Simulation summary

Li2InAlSe4 [I-42m], In-site Ge (GeIn), 1 in 4
functional: r²SCAN
lattice constant a: 5.681 Å
c lattice constant: 12.06 Å
average distance from the dopant site to its 4 nearest neighbors: 2.554 Å
relative change in volume per atom: -0.459 %

HfZrAg [P4/nmm]
functional: r²SCAN
lattice constant a: 3.144 Å
c lattice constant: 12.68 Å

Fe5B2Si [Fmmm]
functional: GGA-PBEsol
lattice constant a: 7.692 Å
b: 7.694 Å
c lattice constant: 10.10 Å

Mg4RhAu2Ag [R-3m], Sn substituting for Mg (next to 3 Ag, 4 Au, 6 Mg and 1 Rh), 1 in 16
functional: r²SCAN
lattice constant a: 4.556 Å
c lattice constant: 22.61 Å
average distance from the dopant site to its 14 nearest neighbors: 3.047 Å
relative change in volume per atom: 1.109 %

Pb6S5 [C2/m], Pb-site Ga (GaPb) (site 2 of 2), 1 in 18
functional: r²SCAN
remark: doubtful: the cells may differ in a second way, such as a distortion that only some of them made, so their differences needn't come from the stated change
lattice constant a: 7.148 Å
b: 12.48 Å
c lattice constant: 7.257 Å
average distance from the dopant site to its 5 nearest neighbors: 2.917 Å
relative change in volume per atom: -0.499 %

Sc3InO [R-3m], O-site N (NO), 1 in 7
functional: r²SCAN
lattice constant a: 6.274 Å
c lattice constant: 7.688 Å
average distance from the dopant site to its 6 nearest neighbors: 2.198 Å
relative change in volume per atom: 0.216 %

YInO3 [P63cm], Gd substituting for Y (site 2 of 2), 1 in 6
functional: GGA-PBEsol
lattice constant a: 6.281 Å
c lattice constant: 12.23 Å
average distance from the dopant site to its 7 nearest neighbors: 2.369 Å
relative change in volume per atom: 0.443 %

Ca2Mg3Ag [P63/mmc], Ag-site Hg (HgAg), 1 in 6
functional: r²SCAN
lattice constant a: 6.101 Å
c lattice constant: 9.677 Å
average distance from the dopant site to its 6 nearest neighbors: 3.002 Å
relative change in volume per atom: 0.142 %

Mg5Au3 [P63/mcm], Mg-site Li (LiMg) (8-fold site), 1 in 20
functional: r²SCAN
lattice constant a: 7.953 Å
c lattice constant: 5.537 Å
average distance from the dopant site to its 8 nearest neighbors: 2.780 Å
relative change in volume per atom: -1.238 %

Cs3RbK2Bi2 [P3m1]
functional: r²SCAN
lattice constant a: 6.345 Å
c lattice constant: 12.07 Å

Sc2MoO6 [P42/mnm]
functional: r²SCAN
lattice constant a: 4.753 Å
c lattice constant: 9.308 Å

Na2BaMgP2O8 [P-3], P-site Sb (SbP), 12.5% Sb
functional: HSE
lattice constant a: 5.355 Å
c lattice constant: 7.053 Å
average distance from the dopant site to its 4 nearest neighbors: 1.849 Å
relative change in volume per atom: 2.574 %

ZrSnS4 [Pmn21]
functional: r2SCAN+rVV10
lattice constant a: 3.661 Å
b: 6.423 Å
c lattice constant: 11.87 Å

Rb2SnSb2 [C2/c]
functional: HSE
lattice constant a: 10.86 Å
b: 14.95 Å
c lattice constant: 7.523 Å

MnRuNiGa [F-43m]
functional: r²SCAN
lattice constant a: 5.889 Å
volumetric mass density: 9.252 g/cc
nearest-neighbor distance averaged over all atoms: 2.550 Å
minimum distance between any two atoms: 2.550 Å

HfTiC2 [R3m], C-site B (BC) (site 7 of 8), 12.5% B
functional: r²SCAN
lattice constant a: 3.187 Å
c lattice constant: 62.76 Å
average distance from the dopant site to its 6 nearest neighbors: 2.344 Å
relative change in volume per atom: 1.466 %

SrMgCl4 [Cmmm]
functional: HSE
lattice constant a: 8.965 Å
b: 9.081 Å
c lattice constant: 4.055 Å
volumetric mass density: 2.553 g/cc
nearest-neighbor distance averaged over all atoms: 2.581 Å
mean Mg–neighbor distance (6 nearest neighbors): 2.559 Å

Cu2In2S3Te [C2]
functional: r²SCAN
lattice constant a: 12.77 Å
b: 5.715 Å
c lattice constant: 5.682 Å

MgZnSnO4 [Cm], O-site F (FO) (site 5 of 6), 1 in 16
functional: r²SCAN
lattice constant a: 10.63 Å
b: 6.087 Å
c lattice constant: 6.178 Å
average distance from the dopant site to its 4 nearest neighbors: 2.234 Å
relative change in volume per atom: 2.313 %

Hf4TiS10 [P-3m1], Sb substituting for Ti, 1 in 4
functional: r2SCAN+D3(BJ)
lattice constant a: 3.611 Å
c lattice constant: 29.20 Å
average distance from the dopant site to its 6 nearest neighbors: 2.561 Å
relative change in volume per atom: 1.078 %

BaV2P2 [I4/mmm], P-site As (As_P), 1 in 10
functional: r²SCAN
lattice constant a: 3.822 Å
c lattice constant: 13.62 Å
average distance from the dopant site to its 4 nearest neighbors: 2.485 Å
relative change in volume per atom: 0.764 %

SrPt2SnAs [P21/m]
functional: r²SCAN
lattice constant a: 4.564 Å
b: 4.490 Å
c lattice constant: 10.44 Å
volumetric mass density: 10.42 g/cc
nearest-neighbor distance averaged over all atoms: 2.679 Å
interaxial angle β in the conventional cell: 90.48 °

Pb4SnS5 [R-3m]
functional: GGA-PBEsol
lattice constant a: 4.150 Å
c lattice constant: 50.84 Å

Pd2Si (dipalladium silicide) [P31m], Pd-site Mn (MnPd) (11-fold site), 1 in 18
functional: r²SCAN
lattice constant a: 6.480 Å
c lattice constant: 3.500 Å
average distance from the dopant site to its 11 nearest neighbors: 2.784 Å
relative change in volume per atom: 0.373 %

MgCN2 (magnesium carbodiimide) [R-3m]
functional: r²SCAN
lattice constant a: 3.255 Å
c lattice constant: 14.13 Å
experiment: a = 3.273, c = 14.128 Å (powder X-ray diffraction)

Mn2GeBr6 [C2/m]
functional: r2SCAN+rVV10
lattice constant a: 16.83 Å
b: 3.882 Å
c lattice constant: 7.761 Å
volumetric mass density: 4.436 g/cc
nearest-neighbor distance averaged over all atoms: 2.697 Å
interaxial angle β in the conventional cell: 102.2 °

CoNb3S6 [P6322], Co-site Cu (CuCo), 1 in 4
functional: r²SCAN
lattice constant a: 5.774 Å
c lattice constant: 11.80 Å
average distance from the dopant site to its 6 nearest neighbors: 2.453 Å
relative change in volume per atom: 1.610 %

TiVC [I-4m2]
functional: r²SCAN
lattice constant a: 4.126 Å
c lattice constant: 8.613 Å

BaLaCuS3 [P21/m]
functional: r²SCAN
lattice constant a: 8.850 Å
b: 4.120 Å
c lattice constant: 8.897 Å
volumetric mass density: 4.568 g/cc
nearest-neighbor distance averaged over all atoms: 2.656 Å
interaxial angle β in the conventional cell: 102.3 °

Y2Mo2O7 [Fd-3m], H substituting for O (next to 4 Y), 1 in 28
functional: r²SCAN
lattice constant a: 10.26 Å
average distance from the dopant site to its 4 nearest neighbors: 2.271 Å
relative change in volume per atom: -0.169 %

Sc5CoZn4 [P4/mmm], Zn-site Hg (HgZn) (8-fold site), 1 in 16
functional: r²SCAN
lattice constant a: 3.290 Å
c lattice constant: 16.69 Å
average distance from the dopant site to its 8 nearest neighbors: 2.942 Å
relative change in volume per atom: 0.809 %

NaSe2 (disodium tetraselenide) [I-42d], Se-site S (SSe) (4-fold site), 1 in 32
functional: r²SCAN
lattice constant a: 10.25 Å
c lattice constant: 12.10 Å
mean shortest interatomic distance from the doping site: 2.224 Å
relative change in volume per atom: -0.480 %